Calculated properties

compound  symmetry  case  method  remark  mean atomic volume [Å³ per atom]  measured
ScHf₂Fe₉  R3̄m, no. 166  uniaxial [0001] strain of -4.5%  PET-OMat-S (machine-learned potential)  -  13  -
post-perovskite ferric oxide  Cmcm, no. 63  (010) biaxial strain, ε = -1.2%  rigid-ion Morse (force field)  -  9  unstrained Fe2O3 (R-3c): volume 10.06 Å³/atom (diffraction)
Al₄Ti₃O₁₂  R3̄, no. 148  -  DFT (PBEsol)  -  9  -
Cs₂HAuBr₆  I4/mmm, no. 139  -  hybrid DFT (HSE06)  -  35  -
ordered SnS₀.₂Te₀.₈  R3̄m, no. 166  (101̄0) biaxial strain, ε = +2%  DFT (PBEsol)  -  30  -
BeAg₂GeSe₄  Ama2, no. 40  -  DFT (PBEsol)  -  23  -
NbPt₃S₈  P3̄m1, no. 164  -  rev-vdW-DF2  -  19  -
CaLuCuS₃  Cmcm, no. 63  -  DFT (PBEsol)  -  19  -
Cu2CdGeTe4  I-42m  -1.2% biaxial strain in the (001) plane  SOGGA  -  27  -
Ta₃MoN₂  P3m1, no. 156  (0001) biaxial strain, ε = +3%  rMS-RPBEl  -  14  -
CuInSbO4  Imma  -  SevenNet-0 (machine-learned potential)  -  14  -
Rh₇Al  Fm3̄m, no. 225  -  GFN1-xTB (tight binding)  -  14  -
Nb₃Cr  C2/m, no. 12  -  DFT (PBEsol)  -  16  -
Ti₅Mg₂  C2/m, no. 12  uniaxial [010] strain of +1.5%  MACE-MPA-0 (machine-learned potential)  -  18  -
Cs₂TlCl₅  I4mm, no. 107  uniaxial [110] strain of -0.75%  LAK  -  36  unstrained Cs2TlCl5 (Pnma): volume 32.49 Å³/atom (diffraction)
RuPt₃Al₄  P4/mmm, no. 123  -  MACE-MPA-0 (machine-learned potential)  -  14  -
MnPt2Co3  C2/m  -  DFT (r2SCAN)  doubtful  13  -
LiNbO3-type ZnPbO3  R3c  -  DFT (PBEsol)  -  12  -
TaPtSi  Pnma  -  MS-B86bl  -  15  -
Y₂Ni₃InGe₄  P4̄m2, no. 115  -  hybrid DFT (HSE06)  -  17  -
C₂H₈CoN₂O₄Te₂  P2₁/c, no. 14  at 8 GPa  rVV10  doubtful  10  -
Zr₄Ir₂Co  R3̄m, no. 166  -  CHGNet 0.3.0 (machine-learned potential)  -  20  -
V₂CrSi₆  C222, no. 21  (100) biaxial strain, ε = +3%  DFT (PBEsol)  -  13  -
Hf₄SnSe₆Te₄  P3m1, no. 156  -  r2SCAN+rVV10  -  28  -
Ge₅Se₇  C2/m, no. 12  -  MACE-MPA-0 (machine-learned potential)  doubtful: it relaxed to a cell whose proportions differ from the given one's by over 8%  27  -
krypton  R3̄m, no. 166  at 8 GPa  rVV10  -  28  -
Co₃Ni₂  P4/mmm, no. 123  (110) biaxial strain, ε = +2.25%  PET-OMat-S (machine-learned potential)  -  11  -
Fe₅Si  P3̄m1, no. 164  (0001) biaxial strain, ε = -1%  WC  -  11  -
Lu₃PdNi₂  P4/mmm, no. 123  (100) biaxial strain, ε = -2%  r2SCAN+rVV10  -  18  -
Co₃PtCu  R3m, no. 160  at 2.5 GPa  SevenNet-0 (machine-learned potential)  -  12  -
BeCu₂SiTe₄  I4̄2m, no. 121  -  AM05  -  25  -
Nb₂Se₃  P2₁/m, no. 11  -  HISS  -  20  volume 20.02 Å³/atom (diffraction)